DFT results

Formula; Space group; Case; Theory; Cell volume per atom [A^3/atom]; observed
orthorhombic barium metatitanate; Amm2; under uniaxial strain of -0.75% in the [001] direction; PET-OMat-S+D3(BJ) (machine-learned potential); 13; unstrained BaTiO3 (Amm2): volume 12.85 Å³/atom (diffraction)
LuGaO3; P63/mmc; -2.4% biaxial strain in the (11-20) plane; PET-MAD-S 1.6 (machine-learned potential); 12; -